Sr5(AsO4)3F (P63/m): calculated and measured properties

Volume. Measurements give 15.22 Å³/atom (294 K, diffraction). Calculations give 15.3 Å³/atom with r2SCAN.